Formula	Symmetry	System	Functional	Remark	Result	lab value
WMoRu6	No. 187	-	PET-MAD-S 1.6 (machine-learned potential)	-	V/N 14.0 Å³/atom	-
MgMnCo2	No. 123	-2.25% biaxial strain parallel to (001), zero out-of-plane strain	HSE03	doubtful: it relaxed to a cell whose proportions differ from the given one's by over 8%	lowest zone-center optical phonon frequency (negative if imaginary) 127.4 1/cm	-
Ga2Al2PAs3	No. 42	(001) biaxial strain, ε = -0.75%	GFN1-xTB (tight binding)	-	V/N 22.3 Å³/atom	-
barium indium oxide	No. 123	-	DFT (LDA)	-	computed band gap E_g 0.28 eV	Ba2In2O5 (Ima2): optical gap = 2.94 eV (at an unstated temperature, by diffuse reflectance spectroscopy, on a polycrystal)